First-principles data

Formula	Symmetry	System	Method	Remark	Average volume per atom [Å3/atom]	experimental value
PtNiS4	C2/m	-	optB88-vdW	-	17	-
Ni3AgAu2In6	R-3, no. 148	(0001) in-plane biaxial strain of +3%	PET-MAD-S 1.6 (machine-learned potential)	-	21	-
Ta2NbWO6	R3, no. 146	-	DFT-r2SCAN	-	11	-
Ti2VSi3	Amm2, no. 38	at 12 GPa	mBEEF	-	13	-
Ba2Ga3Si	P-6m2, no. 187	-	HISS+SOC	-	28	-
KAlSiO4	I-4, no. 82	-	vdW-DF-cx	-	15	KAlSiO4 (P63): volume = 14.35 Å³/atom (diffraction)
selenium	P42/mnm, no. 136	-	rVV10	-	28	Se (P21/c): volume = 28.47 Å³/atom (173 K, diffraction)
bismuth sulfide iodide	P21/m, no. 11	-	MACE-MPA-0+D3(BJ) (machine-learned potential)	doubtful: it relaxed to a cell whose proportions differ from the given one's by over 8%	33	BiSI (Pnma): volume = 29.62 Å³/atom (diffraction)
InGa2Te2	R3m	-	DFT-r2SCAN	-	27	-
wurtzite beryllia	P63mc, no. 186	(10-10) in-plane biaxial strain of +1%	WC	-	7	unstrained BeO (P63mc): volume = 6.90 Å³/atom (diffraction)
HgSc4Sb4S	R3m, no. 160	-	DFT-PBEsol	-	33	-
TaMoN2	Pmma	-	DFT-r2SCAN	-	10	-
ScIrCoIn	F-43m	-	SevenNet-l3i5 (machine-learned potential)	-	16	-
Ti2VSi2	P4/mbm, no. 127	uniaxially strained by -0.5% along [110]	BEEF-vdW	-	14	-
zinc blende manganese(II) telluride	-	-	SCAN	-	32	MnTe (P63/mmc): volume = 25.08 Å³/atom (diffraction)
LaLuFe2O6	R32, no. 155	-	DFT-PBEsol	doubtful	11	-